DFT results

hexagonal C1 W1 in P6₃/mmc by PBE -> density 15.30 g/cm³, mean distance to the nearest neighbour 2.217 Å, lattice constant a 2.920 Å, lattice constant c 5.758 Å, mean distance from the W site to its 6 nearest neighbours 2.217 Å; vs experiment: C1 W1 (α, hexagonal, P-6m2): density 15.7 g/cm³ (293 K)
trigonal Ag1 Bi1 In1 Ni2 in P3m1 by PBEsol -> density 10.29 g/cm³, mean distance to the nearest neighbour 2.610 Å, lattice constant a 4.380 Å, lattice constant c 5.331 Å, mean distance from the Ag site to its 12 nearest neighbours 2.874 Å
Ni2Ge in P63/mmc by PBEsol -> density 9.216 g/cm³, mean distance to the nearest neighbour 2.364 Å, lattice constant a 3.973 Å, lattice constant c 5.009 Å, mean distance from the Ge site to its 11 nearest neighbours 2.506 Å; vs experiment: a = 3.95, c = 5.04 Å (NiAs type, composition may deviate from nominal)
Ag2GeO3 in Pmmn by PBEsol -> density 6.896 g/cm³, mean distance to the nearest neighbour 1.911 Å, lattice constant a 3.045 Å, lattice constant b 10.96 Å, lattice constant c 4.852 Å, mean distance from the Ge site to its 3 nearest neighbours 1.775 Å
YbNiSb half-Heusler, +2.4% (001) biaxial strain by PBEsol -> density 9.203 g/cm³, mean distance to the nearest neighbour 2.747 Å, shortest distance from Ni to its first shell of neighbours 2.747 Å, longest distance from Ni to its first shell of neighbours 2.747 Å
rhombohedral Al1 In4 P5 in R3m by PBE -> density 4.218 g/cm³, mean distance to the nearest neighbour 2.513 Å, lattice constant a 4.148 Å, lattice constant c 50.83 Å, mean distance from the P site to its 4 nearest neighbours 2.541 Å
tetragonal Al1 La1 O6 Sc1 Y1 in I4̄ by PBEsol -> density 5.737 g/cm³, mean distance to the nearest neighbour 2.006 Å, lattice constant a 5.434 Å, lattice constant c 7.759 Å, mean distance from the Y site to its 8 nearest neighbours 2.516 Å
WZ InP by PBEsol -> density 4.791 g/cm³, mean distance to the nearest neighbour 2.539 Å, lattice constant a 4.143 Å, lattice constant c 6.800 Å, mean distance from the P site to its 4 nearest neighbours 2.541 Å; vs experiment: InP (F-43m): density 4.8 g/cm³ (given as specific gravity); InP (P63mc): a = 4.142, c = 6.801 Å (nanostructure, X-ray diffraction)
orthorhombic Ni1 Pb2 in Pnnm by PBE -> density 10.73 g/cm³, mean distance to the nearest neighbour 2.642 Å, lattice constant c 3.640 Å, mean distance from the Pb site to its 4 nearest neighbours 2.881 Å
rhombohedral N1 Si1 Ti1 Zr1 in R3m by LDA -> density 5.577 g/cm³, mean distance to the nearest neighbour 2.255 Å, lattice constant a 3.071 Å, lattice constant c 19.81 Å, mean distance from the Ti site to its 3 nearest neighbours 2.056 Å
tetragonal Cs2 K3 Na1 O2 Te1 in P4̄m2 by r2SCAN -> density 2.922 g/cm³, mean distance to the nearest neighbour 2.717 Å, lattice constant a 5.686 Å, lattice constant c 9.944 Å, mean distance from the Na site to its 2 nearest neighbours 2.169 Å
otavite (CdCO3) in R-3c by r2SCAN -> density 4.944 g/cm³, mean distance to the nearest neighbour 1.494 Å, lattice constant a 4.963 Å, lattice constant c 16.29 Å, mean distance from the Cd site to its 6 nearest neighbours 2.305 Å; vs experiment: density 5.024 g/cm³ (otavite, X-ray cell), a = 4.92, c = 16.296 Å (X-ray powder diffraction)
low cristobalite (SiO₂) by PBE -> density 2.165 g/cm³, mean distance to the nearest neighbour 1.625 Å, lattice constant a 5.092 Å, lattice constant c 7.111 Å, shortest distance from Si to another atom 1.625 Å; vs experiment: density 2.3 g/cm³ (low cristobalite, 296 K), a = 4.971, c = 6.918 Å (tetragonal)
orthorhombic Fe1 Nb1 O4 in Cmcm by PBEsol -> density 4.604 g/cm³, mean distance to the nearest neighbour 1.859 Å, lattice constant a 5.790 Å, lattice constant b 8.639 Å, lattice constant c 6.136 Å, mean distance from the Nb site to its 4 nearest neighbours 1.854 Å
monoclinic Hg6 S1 Te5 in Cm by PBE -> density 7.369 g/cm³, mean distance to the nearest neighbour 2.786 Å, lattice constant a 17.14 Å, lattice constant b 4.637 Å, lattice constant c 11.04 Å, β of the conventional cell 105.8 °
rhombohedral graphite (C) by rev-vdW-DF2 -> density 2.292 g/cm³, mean distance to the nearest neighbour 1.423 Å, lattice constant a 2.465 Å, lattice constant c 9.922 Å, shortest distance from C to another atom 1.423 Å; vs experiment: a = 2.461, c = 10.072 Å (rhombohedral graphite); C (fcc): density 3.515 g/cm³
orthorhombic Ga1 In1 N2 in Pmc2₁, 67% unlike-species pairs, Pm ordering by LDA -> density 6.803 g/cm³, mean distance to the nearest neighbour 1.982 Å
rhombohedral O4 Ti1 V1 in R3̄m by PBEsol -> density 5.074 g/cm³, mean distance to the nearest neighbour 2.038 Å, lattice constant a 3.349 Å, lattice constant c 16.45 Å, mean distance from the V site to its 8 nearest neighbours 2.037 Å
NaCl-type InAs by PBEsol -> density 6.969 g/cm³, mean distance to the nearest neighbour 2.828 Å, lattice constant a 5.655 Å, mean distance from the As site to its 6 nearest neighbours 2.828 Å; vs experiment: InAs (zincblende, F-43m): density 5.67 g/cm³ (300 K)
cubic Cd1 S2 Zn1 in F4̄3m by r2SCAN -> density 4.481 g/cm³, mean distance to the nearest neighbour 2.402 Å, lattice constant a 11.28 Å
cubic Ag1 In5 Se8 in F4̄3m by r2SCAN -> density 5.867 g/cm³, mean distance to the nearest neighbour 2.651 Å, lattice constant a 11.41 Å, mean distance from the Ag site to its 4 nearest neighbours 2.605 Å
tetragonal Co1 Fe2 Pt2 in I4mm by PBEsol -> density 14.49 g/cm³, mean distance to the nearest neighbour 2.540 Å, lattice constant a 2.717 Å, lattice constant c 17.41 Å, mean distance from the Pt site to its 10 nearest neighbours 2.661 Å
KHClF in Ima2 by PBEsol -> density 2.059 g/cm³, mean distance to the nearest neighbour 1.659 Å, lattice constant a 7.482 Å, lattice constant b 6.423 Å, lattice constant c 6.347 Å, mean distance from the K site to its 12 nearest neighbours 3.179 Å
trigonal Au2 Na1 Ni2 P4 in P3̄m1 by LDA -> density 7.259 g/cm³, mean distance to the nearest neighbour 2.307 Å, lattice constant a 3.945 Å, lattice constant c 11.17 Å, mean distance from the Ni site to its 4 nearest neighbours 2.266 Å
monoclinic Hf1 O4 Sn1 in P2₁/m by PBE -> density 8.423 g/cm³, mean distance to the nearest neighbour 2.065 Å, lattice constant a 5.963 Å, lattice constant b 3.496 Å, lattice constant c 7.317 Å, β of the conventional cell 111.0 °
orthorhombic Co1 Ir1 Ni1 Si6 in Imm2 by PBE -> density 6.348 g/cm³, mean distance to the nearest neighbour 2.343 Å, lattice constant a 3.870 Å, lattice constant b 5.560 Å, lattice constant c 11.63 Å, mean distance from the Ir site to its 8 nearest neighbours 2.463 Å
InCu7O4 in C2/m by PBE -> density 5.809 g/cm³, mean distance to the nearest neighbour 1.917 Å, lattice constant c 9.224 Å
trigonal Al1 As1 Ga2 N2 in P3m1 by PBE -> density 5.012 g/cm³, mean distance to the nearest neighbour 2.034 Å, lattice constant a 3.429 Å, lattice constant c 17.53 Å, mean distance from the N site to its 4 nearest neighbours 2.032 Å
HfWC2 in P3m1 by PBE -> density 11.36 g/cm³, mean distance to the nearest neighbour 2.105 Å, lattice constant a 3.552 Å, lattice constant c 15.51 Å, mean distance from the W site to its 4 nearest neighbours 2.071 Å
trigonal As1 Cu1 Rh1 Sb1 in P3m1 by PBEsol -> density 8.636 g/cm³, mean distance to the nearest neighbour 2.557 Å, lattice constant a 3.917 Å, lattice constant c 5.255 Å, mean distance from the Rh site to its 8 nearest neighbours 2.597 Å
orthorhombic As2 Li2 Ni1 in Cmcm by LDA -> density 4.726 g/cm³, mean distance to the nearest neighbour 2.469 Å, lattice constant a 5.289 Å, lattice constant b 12.31 Å, lattice constant c 4.799 Å, mean distance from the Li site to its first shell of neighbours 2.998 Å
cubic Co2 P1 in Fm3̄m by PBE -> density 7.154 g/cm³, mean distance to the nearest neighbour 2.239 Å, lattice constant a 5.170 Å, mean distance from the Co site to its 4 nearest neighbours 2.239 Å; vs experiment: Co2 P1 (Pnma): density 7.55 g/cm³ (theoretical density)